First-principles data

According to PBEsol, NbPt2 (Immm) (+1.6% biaxial strain in the (001) plane) (remark: without LO-TO splitting) has a highest Γ-point phonon frequency of 183 cm⁻¹.
According to PBEsol, CsMgAs (C2/m) (remark: without LO-TO splitting) has a highest Γ-point phonon frequency of 289 cm⁻¹.
At the SevenNet-0 (machine-learned potential) level, Nb2PtAl3 (P3m1) (remark: doubtful: it relaxed to a cell whose proportions differ from the given one's by over 8%; without LO-TO splitting) shows a highest Γ-point phonon frequency of 394 cm⁻¹.
At the HSE06 level, TiWCoCu (Pmmm) (-1% uniaxial strain along [001]) (remark: without LO-TO splitting) shows a highest Γ-point phonon frequency of 347 cm⁻¹.
According to MACE-MPA-0 (machine-learned potential), NiAs-type titanium monosulfide (remark: without LO-TO splitting) has a highest Γ-point phonon frequency of 340 cm⁻¹.
According to r²SCAN, CaNiF6 (R-3) (ε = +4.5% along [1-100], all other strain components zero) (remark: without LO-TO splitting) has a highest Γ-point phonon frequency of 638 cm⁻¹.
According to GAM, BeHgMnTe3 (Imm2) (remark: not the ground state; without LO-TO splitting) has a highest Γ-point phonon frequency of 405 cm⁻¹.
At the r2SCAN+D3(BJ)-ATM level, SrCaO2 (I41/amd) (+3% uniaxial strain along [110]) (remark: without LO-TO splitting) shows a highest Γ-point phonon frequency of 368 cm⁻¹.
According to PBEsol, Ga2Al2PAs3 (Amm2) (remark: without LO-TO splitting) has a highest Γ-point phonon frequency of 407 cm⁻¹.
According to PBEsol, aluminium sulfide (Al2S3) (R-3) (remark: without LO-TO splitting) has a highest Γ-point phonon frequency of 453 cm⁻¹.
According to vdW-DF3-opt1, Heusler NbRu2Al (remark: without LO-TO splitting) has a highest Γ-point phonon frequency of 302 cm⁻¹.
According to PBEsol, Al2PSb (R3m) (P = 2 GPa) (remark: without LO-TO splitting) has a highest Γ-point phonon frequency of 441 cm⁻¹.
At the PET-OMAD-S (machine-learned potential) level, In3Ga2As4Sb (R3m) (remark: without LO-TO splitting) shows a highest Γ-point phonon frequency of 248 cm⁻¹.
At the PBEsol level, diiron silicide (Fe2Si) (P-3m1) (shear strain of +1.5% between the [0001] and [11-20] directions) (remark: without LO-TO splitting) shows a highest Γ-point phonon frequency of 377 cm⁻¹.
According to PET-OMat-S (machine-learned potential), WRu (Pmma) (remark: without LO-TO splitting) has a highest Γ-point phonon frequency of 203 cm⁻¹.
According to PBEsol, Au2GaAlO4 (Pnnm) (remark: without LO-TO splitting) has a highest Γ-point phonon frequency of 713 cm⁻¹.
According to PBEsol, alpha-V2O5 (Pmmn) (+3% uniaxial strain along [010]) (remark: without LO-TO splitting) has a highest Γ-point phonon frequency of 1009 cm⁻¹. Experimentally, unstrained V2O5 (Pmmn) has a highest zone-centre phonon of 992 cm⁻¹ (Raman spectroscopy).
According to HSE06, aluminium vanadate (AlVO4) (F-43m) (ε_biax = -1% in the (001) plane) (remark: without LO-TO splitting) has a highest Γ-point phonon frequency of 1086 cm⁻¹.
According to PBEsol, Hf2PtAl3 (Cmmm) (fixed Ti2PtAl3 cell) (remark: without LO-TO splitting) has a highest Γ-point phonon frequency of 372 cm⁻¹.
According to PBEsol, MgLa2ZrO6 (R3) (remark: without LO-TO splitting) has a highest Γ-point phonon frequency of 689 cm⁻¹.
According to MEAM (force field), δ-Pd2Al3 (P-3m1) (remark: without LO-TO splitting) has a highest Γ-point phonon frequency of 320 cm⁻¹.
According to PET-MAD-S 1.6 (machine-learned potential), Pb3MgS3Se (R3m) (remark: without LO-TO splitting) has a highest Γ-point phonon frequency of 288 cm⁻¹.
According to PBEsol, CaMnF6 (R-3) (remark: without LO-TO splitting) has a highest Γ-point phonon frequency of 627 cm⁻¹.
According to rVV10, AlBiSe3 (C2/m) (remark: without LO-TO splitting) has a highest Γ-point phonon frequency of 350 cm⁻¹.
At the PET-OMAD-S (machine-learned potential) level, rock-salt ZrC (Fm-3m) (+1.5% biaxial strain in the (110) plane) (remark: without LO-TO splitting) shows a highest Γ-point phonon frequency of 424 cm⁻¹. Experiment gives unstrained ZrC (Fm-3m) a zone-centre TO phonon of 13 THz, or 434 cm⁻¹ (zone-centre optical mode, TO and LO not distinguished).
At the PBEsol level, Hf3ZrO8 (P2/m) (remark: without LO-TO splitting) shows a highest Γ-point phonon frequency of 783 cm⁻¹.
At the HSE06 level, VTiCN (R3m) (P = 5 GPa) (remark: without LO-TO splitting) shows a highest Γ-point phonon frequency of 751 cm⁻¹.
According to PBEsol, zinc telluride (ZnTe) (P6422) (shear strain of +6.75% between the [0001] and [1-100] directions) (remark: without LO-TO splitting) has a highest Γ-point phonon frequency of 209 cm⁻¹. In the lab, unstrained ZnTe (zinc blende, F-43m) shows a highest zone-centre phonon of 177 cm⁻¹ (single crystal, 300 K, off-resonance Raman).
At the r²SCAN level, AlB2N3 (I-4m2) (remark: without LO-TO splitting) shows a highest Γ-point phonon frequency of 1128 cm⁻¹.
According to PBEsol, CaPtN (P42/mmc) (remark: without LO-TO splitting) has a highest Γ-point phonon frequency of 902 cm⁻¹.
At the r²SCAN level, CsRbSe (F-43m) (remark: without LO-TO splitting) shows a highest Γ-point phonon frequency of 94 cm⁻¹.
At the HSE06 level, Ag4BC (P4/mmm) (remark: without LO-TO splitting) shows a highest Γ-point phonon frequency of 302 cm⁻¹.